Computed values

AlGaCu$_{2}$O$_{4}$ [P$\bar{3}$m1], neutral vacancy on the Ga sublattice ($\mathrm{V_{Ga}}$), 32-atom simulation cell
functional: GGA-PBEsol
calculated widest band gap in the vicinity of the Fermi level: 1.501 eV
calculated occupied-unoccupied gap: 0.000 eV
experiment: undoped CuAl0.5Ga0.5O2 (alloy, R-3m): band gap 2.84 eV (optical absorption)

Cs$_{3}$HF$_{2}$ [Immm], (001) face, 12.8 Å thick film
functional: HSE06@PBE
calculated lowest direct band-gap energy E$_{dir}$: 3.921 eV